Calculated properties

According to PBE, a neutral S vacancy (next to 1 Nb and 2 W) in a sheet of NbWS4 (36-atom cell) has a mean density of states in a window of roughly ±0.4 eV centred on EF of 0.364 states/eV per atom.

According to LDA, the (110) surface of SiO2 [I-4] (18.8 Å film) has an IP of 8.38 eV. When SiO2 (amorphous) is measured, the ionisation energy is 9.4 eV.

At the PET-OMAD-S (machine-learned potential) level, Cu2AlN2I [I-4m2] shows a stiffness matrix element C44 of 27.98 GPa.

According to SevenNet-0 (machine-learned potential), the (001) surface of MgSnO3 [C2/m] (18.1 Å film) has a surface energy of 0.82 J/m2.

At the r2SCAN level, YSc4N5 [#71] shows an a-axis lattice constant of 3.241 angstrom, a lattice constant b of 4.608 angstrom and a c-axis length of 16.25 angstrom.

At the LDA level, the (110) facet of LaNiSi [#109] (5.8 Å film) shows a surface energy of 1.40 J/m2.

According to r2SCAN, GePbCSn [#156] has a mean density of states in a window of roughly ±0.2 eV centred on EF of 0.211 states/eV per atom and a ⟨vF⟩ of 3.867 10⁵ m/s.

According to PBEsol, the (11-20) facet of hexagonal MoP (6.4 Å film) has a vacuum work function of 4.61 eV.

According to PBEsol, the (10-10) facet of WMoSi2 [#164] (10.7 Å film) has a vacuum work function of 4.65 eV.

At the GFN1-xTB (tight binding) level, C [#227] shows a cell volume per atom of 5.6 Å3/atom. Experimentally, it has a volume of 5.67 Å³/atom (323 K, diffraction).

According to PBEsol, the (100) surface of Ga3SbS4 [I4/mmm] (13.5 Å film) has a vacuum work function of 4.21 eV.

At the SevenNet-l3i5+D3(BJ) (machine-learned potential) level, Zr3Si3N8 [#146] shows a stiffness matrix element C44 of 61.96 GPa and a ν (Hill average) of 0.294.

According to PET-OMat-S (machine-learned potential), the (100) surface of BaZn2Ga2 [P4/nmm] (6.8 Å film) has a surface energy of 0.62 J/m2.

According to PBE, the (110) surface of TaVC2 [P4/mmm] (10.8 Å film) has a mean density of states in a window of roughly ±0.2 eV centred on EF of 0.532 states/eV per atom.

According to r2SCAN, the (110) facet of TiTaSi4 [#22] (6.2 Å film) (remark: doubtful: it includes the strain energy of another functional's geometry) has a surface energy of 2.60 J/m2.

According to PBEsol, the (11-20) surface of CdZnSe2 [P3m1] (4.1 Å film) has an E_vac − E_CBM of 3.59 eV.

According to r2SCAN, TiWCN [#156] has a mean density of states in a window of roughly ±0.4 eV centred on EF of 0.167 states/eV per atom, a degree of spin polarisation around EF of -10.76 % and a maximum local spin moment of 0.737 μ_B.

According to optB88-vdW, the (010) facet of TaNbP2 [#7] (14.1 Å film) (remark: doubtful: it includes the strain energy of another functional's geometry) has a surface energy of 2.49 J/m2.

At the PBE level, the (100) facet of double perovskite Sr2MgWO6 [#87] (8.4 Å film) shows an E_vac − E_CBM of 3.39 eV.

According to PBE, the (11-20) facet of InGa4As5 [#160] (8.3 Å film) has an IP of 4.94 eV.

At the PBE level, the (110) facet of B2 RuAl (10.5 Å film) shows a mean density of states in a window of roughly ±0.2 eV centred on EF of 0.908 states/eV per atom.

According to PBEsol, a neutral bismuth vacancy in BiSb [#160] (32-atom cell, Bi-rich) has an E_form of 1.77 eV.

According to PET-OMat-S (machine-learned potential), IrNi3Ge2Si2 [#6] has a formation energy per atom of -0.41 eV/atom.

According to HSE06@PBE, a two-dimensional (2D) nanosheet of Sb2SeTe2 [#6] (2 layers) (remark: doubtful) has an IP of 5.02 eV.

At the PBE+D3(BJ) level, Sn substituting for Ga in InGaSeTe [P-6m2] (under -0.5% of biaxial strain in the (0001) plane (on the ordered crystal's own axes), 1 in 8) (remark: doubtful: the moment doesn't fit the electron count, so bands are partly filled on this k-mesh) shows a calculated E_LUMO − E_HOMO of 0.000 eV.

According to WC, the (010) surface of InGa2As3 [Imm2] (18.7 Å film) (remark: doubtful: it includes the strain energy of another functional's geometry) has a surface energy of 0.64 J/m2.

According to PBEsol, a neutral aluminum vacancy in TiRhCu2Al8 [#89] (24-atom cell, from the pure elements) has an E_form of 0.12 eV.

According to PBE, TaMn2Al [Fm-3m] has a mean density of states in a window of roughly ±0.2 eV centred on EF of 0.733 states/eV per atom, a ⟨vF⟩ of 2.352 10⁵ m/s, a degree of spin polarisation around EF of -98.64 % and a maximum local spin moment of 1.260 μ_B.

According to PBE, Ru [Fm-3m] has an a-axis lattice constant of 3.810 angstrom.

According to PBE, Ge substituting for Al in AlN [Fm-3m] (1 in 16) (remark: doubtful: the moment doesn't fit the electron count, so bands are partly filled on this k-mesh) has a M_tot per cell of 0.580 μ_B and a maximum local spin moment of 0.142 μ_B.

At the PBEsol level, SiGe7 [#8] shows a cell volume per atom of 22.3 Å3/atom.

At the PBE+D3(BJ) level, a two-dimensional (2D) nanosheet of B4N3P [#166] (2 layers) shows an E_vac − E_CBM of 3.19 eV.